Calculated properties

CsRbLi2Hg2Se4 in Cmm2, orthorhombic, constrained to the CsRbLi2Hg2Te4 lattice | evGW0@PBEsol | theoretical direct gap Eg,dir 3.478 eV
r-boron monosulfide | mTASK | theoretical direct gap Eg,dir 4.111 eV
Cd2STe in Pmn21, orthorhombic, P = 0.5 GPa | r2SCAN+D3(BJ)+SOC | theoretical direct gap Eg,dir 0.804 eV
Au2HgGeS2Te2 in C2 | DFT (r2SCAN) | theoretical direct gap Eg,dir 1.340 eV
PbMg4SeTe4 in I4/mmm, at 4 GPa | mBJ | theoretical direct gap Eg,dir 1.349 eV
B7NP6 in I-4m2, tetragonal | GW (G₀W₀@PBEsol) | theoretical direct gap Eg,dir 1.120 eV
Ga5P2As3 in I-4m2 | hybrid DFT (HSE06) | theoretical direct gap Eg,dir 1.905 eV [measured: GaAs0.6P0.4 (alloy, F-43m): band gap 1.91 eV (300 K)]
moganite (silicon(IV) oxide) in C2/c, monoclinic, +3% isotropic strain within the (100) plane | DFT (LDA) | theoretical direct gap Eg,dir 5.848 eV [measured: unstrained SiO2 (P42/mnm): optical gap 8.75 eV (single crystal, 290 K, optical absorption threshold)]
Mg2ZnCdHf2O8 in Imm2, orthorhombic, constrained to the Mg2ZnCdPt2O8 lattice | hybrid DFT (HSE06) | theoretical direct gap Eg,dir 4.948 eV
Sc3GaN4 in I4/mmm, tetragonal | hybrid DFT (HSE06) | theoretical direct gap Eg,dir 1.630 eV
Fr2PdH6 in Fm-3m, cubic | DFT (r2SCAN) | theoretical direct gap Eg,dir 3.764 eV
In2AlGa3P6 in P1, triclinic | optB88-vdW | theoretical direct gap Eg,dir 1.357 eV
SnSSe in I41md, tetragonal, +0.5% [110] uniaxial strain | hybrid DFT (HSE06) | theoretical direct gap Eg,dir 1.496 eV
ZnSnP2 in P-4m2, +2% biaxial strain in the (001) plane, other dimensions held | DFT (LDA) | theoretical direct gap Eg,dir 0.231 eV [measured: unstrained ZnSnP2 (I-42d): band gap 1.62 eV]
InGa5Sb6 in P3m1, trigonal | DFT (r2SCAN) (remark: doubtful: the gap is so narrow that the bands may be crossed or inverted) | theoretical direct gap Eg,dir 0.059 eV
YNbS4 in P2/c, monoclinic | r2SCAN+SOC | theoretical direct gap Eg,dir 1.241 eV